DFT results

ScAg2 in I4/mmm, tetragonal by LAK -> volume 19.9 Å³ per atom
Pd(IO3)2 in Pbca, orthorhombic by MS2 -> volume 15.7 Å³ per atom [measured: volume 14.76 Å³/atom (293 K, diffraction)]